First-principles data

Calculations on Ta<sub>2</sub>Nb<sub>4</sub>C<sub>3</sub> [No. 12] (C2/m-type order, 44% pairs of dissimilar atoms) with MACE-MPA-0 (machine-learned potential) yield a formation energy of -0.57 eV/atom. In experiments on Si3N4 (P63/m), the formation enthalpy is -828 kJ/mol (powder, 298.15 K, fluorine combustion calorimetry). Calculations on β-Si3N4 [P63/m] (started as P63/m) with PBE+D3 (remark: doubtful: it includes the strain energy of another functional's geometry) yield a formation energy of -1.09 eV/atom.